Simulation summary

HSE06 run on MoMgF6 [P-31c, trigonal] finished: volume = 13.2 Å³/atom
r2SCAN run on CaPdAgPb2 [I-4m2] finished: density of states within about 0.2 eV of the Fermi level = 0.474 states/eV per atom
r2SCAN run on AgRuF6 [R-3, rhombohedral] finished: largest spin moment on one atom = 2.101 μB
HSE06 run on wurtzite MgTe [P63mc] finished: computed band gap = 3.28 eV; vs observed: band gap 3.49 eV (β, wurtzite, direct)
MACE-MPA-0 (machine-learned potential) run on Ni6TaSb [P4/mmm, tetragonal] finished: lowest optical phonon at the zone centre (negative if imaginary) = 91.21 cm⁻¹
AM05 run on GaW3C2 [P63/mmc, hexagonal], at 8 GPa finished: volume = 11.8 Å³/atom
HSE06 run on Cu2Rh5Mn [I4/mmm, tetragonal], +1.6% (100) biaxial strain finished: net moment = 0.39 μB/atom
HSE06 run on Mn2FeSi2 [Immm, orthorhombic] (remark: doubtful: it relaxed to a cell whose proportions differ from the given one's by over 8%) finished: energy of formation = -0.06 eV/atom
MACE-MPA-0 (machine-learned potential) run on Fe3Ir [Immm] finished: bulk modulus = 198 GPa
HSE06 run on tungsten diarsenide [C2/m, monoclinic], +2.4% (001) biaxial strain finished: computed band gap = 0.00 eV
PBEsol run on YOF [P63/mmc] finished: volume = 13.5 Å³/atom; vs observed: YOF (R-3m): volume 13.10 Å³/atom (diffraction)
PBEsol run on Co6Zr5Sc [Immm, orthorhombic], NSP calculation finished: density of states within about 0.4 eV of the Fermi level = 1.033 states/eV per atom, energy relative to the ferromagnetic start = 2.92 meV per Co atom
r2SCANh run on SC16 gallium monoarsenide finished: computed band gap = 0.20 eV; vs observed: GaAs (zincblende, F-43m): band gap 1.42 eV (297 K, earlier measurement quoted from literature)
MS1 run on Cr2Mo3C2N3 [I4mm, tetragonal] (remark: doubtful: it includes the strain energy of another functional's geometry) finished: energy of formation = -0.07 eV/atom
LDA run on NbMnRuGa [F-43m] finished: density of states within about 0.2 eV of the Fermi level = 0.920 states/eV per atom, mean Fermi velocity = 2.286 10⁵ m/s, spin polarisation near the Fermi level = -62.93 %, largest spin moment on one atom = 0.741 μB, magnetocrystalline anisotropy (positive for an easy axis) = 0.000 meV/atom, magnetocrystalline anisotropy per volume (positive for an easy axis) = 0.000 MJ/m³
SCAN run on NbW2 [Fd-3m] finished: volume = 17.1 Å³/atom